First-principles data

r2SCAN gives trigonal BaMg$_5$As$_4$ (space group P-3m1, trigonal) a lattice thermal conductivity κ$_a$ at room temperature from r2SCAN BTE calculations of 1.45 W m⁻¹ K⁻¹, a BTE-calculated b-direction phonon thermal conductivity κ$_{ph}$ at room temperature in r2SCAN of 1.45 W m⁻¹ K⁻¹, a phonon thermal conductivity along the c axis at room temperature from r2SCAN Boltzmann transport calculations of 1.36 W m⁻¹ K⁻¹, a MFP below which phonons contribute 50% of κ$_{lat}$ at room temperature (r²SCAN, BTE) of 6.3 nm, a r2SCAN-BTE orientationally averaged lattice thermal conductivity at room temperature in the isotopically pure limit of 1.44 W m⁻¹ K⁻¹ and a Γ$_{4ph}$/Γ$_{total}$ of heat-carrying phonons at room temperature (r2SCAN, BTE) of 17.7 %.

r2SCAN predicts that a (20-1)-oriented surface of monoclinic ordered ZnSnAs$_{0.5}$P$_{1.5}$ (space group C2, monoclinic) has an E$_{surf}$ of 0.78 J/m^2.

PBEsol predicts that NaNb2CS2 (space group P63/mmc) has an atomic volume of 15.3 Å³/atom.

PBEsol gives a (112)-oriented surface of tetragonal ScMnCo$_4$Al$_2$ (space group P4/mmm, tetragonal) a work function φ of 4.39 eV.

r2SCAN predicts that a (210)-oriented surface of cubic NiP (space group Fm-3m, cubic) (spin-paired calculation) (remark: perhaps lowered by a distortion) has an E$_{surf}$ of 0.39 J/m^2.

r²SCAN+rVV10 predicts that monoclinic As$_2$Se$_3$ (space group P2$_1$/c, monoclinic) has an enthalpy of formation of -0.14 eV atom⁻¹. Experiment gives As2Se3 (P21/c) a formation enthalpy of -85.9 kJ/mol (at 298 K, by fluorine combustion calorimetry).

r2SCAN gives a (001)-oriented surface of tetragonal ordered Mg$_{0.25}$Hg$_{0.5}$Zn$_{0.25}$Se (space group I-42m, tetragonal) an E$_{surf}$ of 0.21 J/m^2.

r2SCAN gives orthorhombic Mn$_5$Co$_6$Ge (space group Immm, orthorhombic) a largest atom-resolved magnetic moment of 3.09 μB, a magnetisation μ$_{0M}$ of 1.78 T, an absolute value of the spin polarization at E$_F$ of 99 % and a min(E$_{non}$-FM) − E$_{FM}$ of 51 meV per magnetic atom.

Boltzmann equation in PET-OMat, on a structure that the potential relaxed and DFT didn't gives monoclinic Na$_2$PbNiO$_4$ (space group C2/m, monoclinic) (temperature: 300) an average phonon thermal conductivity at room temperature from Boltzmann transport with an ML potential of 2.92 W m⁻¹ K⁻¹, a κ$_L$ along the highest-κ$_L$ direction (BTE, MLIP, 300 K) of 3.12 W m⁻¹ K⁻¹, a phonon thermal conductivity κ$_{ph}$ in the direction where it is lowest, from the Boltzmann equation with an ML potential at room temperature of 2.74 W m⁻¹ K⁻¹, a MLIP-based Boltzmann-transport lattice thermal conductivity anisotropy (highest/lowest direction) at room temperature of 1.14, a directionally averaged lattice thermal conductivity κ$_L$ of the isotopically pure crystal at room temperature from the phonon BTE with an ML potential of 2.92 W m⁻¹ K⁻¹ and a mean relative phonon linewidth at room temperature (BTE, machine-learning potential) of 2.73 %.

r2SCAN predicts that monoclinic ordered CdSb$_{0.25}$P$_{0.75}$ (space group Pc, monoclinic) has a total magnetic moment per atom of 0.00 μB per atom.

r2SCAN predicts that monoclinic Mg$_2$Mn(CN$_2$)$_3$ (space group C2/m, monoclinic) has a largest atom-resolved magnetic moment of 4.20 μB, a magnetisation μ$_{0M}$ of 0.00 T and a min(E$_{non}$-FM) − E$_{FM}$ of -24 meV per magnetic atom.

phonons alone in r²SCAN, at 300 K gives rhombohedral GaAl$_4$B$_6$ (space group R-3m, rhombohedral) (spin-orbit: if heavy) a resistivity due to phonon scattering at room temperature, calculated with the r2SCAN functional and any correction for spin-orbit interaction of 7.71 uOhm cm and a conduction-electron mean free path at room temperature calculated with r2SCAN plus any correction for spin-orbit interaction of 13.5 nm.

HSE06 predicts that KSbO3 (space group R-3) has a computed band-gap energy of 4.64 eV.

r2SCAN gives Sc3TiB8 (space group P6/mmm) a total magnetic moment per atom of 0.00 μB per atom.

Meep, on r²SCAN predicts that tetragonal SrRhAl$_4$Si$_2$ (space group P4/mmm, tetragonal) has an ER of the wire-grid polarizer (WGP) at 365 nm of 35.3 dB and a wire-grid transmission for the passed polarisation at 365 nm of 66 %.

HSE06 gives WAs2 (space group C2/m) (no spin) an enthalpy of formation of -0.10 eV atom⁻¹.